According to vdW-DF-C09, Ca2Co3Au (R-3m) has a ΔH$_f$ of -0.10 eV per atom.
According to PET-OMat-S (machine-learned potential), Ba$_2$CaSnTe$_4$ (P2/m, monoclinic) has a ΔH$_f$ of -1.35 eV per atom.
At the vdW-DF3-opt1 level, Sc$_4$Nb$_4$Sn$_3$Ge (I4mm, tetragonal) shows a ΔH$_f$ of -0.51 eV per atom.
According to LDA, ZrVSe$_2$Te$_2$ (P3m1, trigonal) has a ΔH$_f$ of -0.78 eV per atom.
According to LDA, Ni$_6$In$_2$C (Fm$\bar{3}$m, cubic) has a ΔH$_f$ of -0.19 eV per atom.
According to WC, Sn$_8$CSi (I$\bar{4}$, tetragonal) (remark: doubtful: it includes the strain energy of another functional's geometry) has a ΔH$_f$ of 0.25 eV per atom.
According to LDA, CsKH$_2$Cl$_4$ (I422, tetragonal) has a ΔH$_f$ of -1.48 eV per atom.
At the MS0 level, Na$_3$HF$_2$ (P$\bar{3}$m1, trigonal) shows a ΔH$_f$ of -1.97 eV per atom.
According to LDA, SrLaAg$_2$Pb$_2$ (P$\bar{3}$m1, trigonal) (remark: doubtful: it includes the strain energy of another functional's geometry) has a ΔH$_f$ of -0.47 eV per atom.
According to r2SCAN, YGaO$_2$S (P4mm, tetragonal) has a ΔH$_f$ of -2.60 eV per atom.
According to HSE06, TiNiGe (P$\bar{6}$m2, hexagonal) has a ΔH$_f$ of -0.63 eV per atom.
According to PBEsol+D3(BJ), Sr$_4$In$_6$O$_{12}$Te (I$\bar{4}$3m, cubic) (remark: doubtful: it includes the strain energy of another functional's geometry) has a ΔH$_f$ of -1.84 eV per atom.
According to PBEsol, Cd$_2$Si$_2$BiAs$_3$ (C2, monoclinic) has a ΔH$_f$ of 0.01 eV per atom.
At the PBEsol level, Sc$_3$In$_3$GaN$_7$ (R3m, rhombohedral) shows a ΔH$_f$ of -0.80 eV per atom.
At the PBEsol level, SrCd$_2$O$_3$ (Immm, orthorhombic) shows a ΔH$_f$ of -1.59 eV per atom.
According to LDA, In$_3$SeS (P2/m, monoclinic) has a ΔH$_f$ of -0.44 eV per atom.
At the HSE06 level, AuBa<sub>2</sub>N (R-3m, rhombohedral) shows a ΔH$_f$ of -0.54 eV per atom.
At the AM05 level, AlSiS3 (P-31m) (remark: doubtful: it includes the strain energy of another functional's geometry) shows a ΔH$_f$ of -0.73 eV per atom.
According to AM05, Mo$_3$Cu (Cmmm, orthorhombic) has a ΔH$_f$ of 0.16 eV per atom.
At the SCAN+rVV10 level, PbSbTe$_3$ (P2$_1$/m, monoclinic) shows a ΔH$_f$ of -0.14 eV per atom.
At the r2SCAN level, Sc$_4$AlN$_5$ (I4/m, tetragonal) shows a ΔH$_f$ of -1.98 eV per atom.
According to TPSS, Yb$_2$AgRu$_3$Si$_4$ (C222, orthorhombic) (remark: doubtful: it includes the strain energy of another functional's geometry) has a ΔH$_f$ of -0.64 eV per atom.
According to PBEsol, D019 MoCo$_3$ has a ΔH$_f$ of -0.10 eV per atom. In the lab, it shows a formation enthalpy of -0.05493 eV/atom (298 K, solid-electrolyte emf data).
At the PET-MAD-S 1.6 (machine-learned potential) level, Ti$_6$SiSn$_2$ (P$\bar{6}$2m, hexagonal) shows a ΔH$_f$ of -0.50 eV per atom.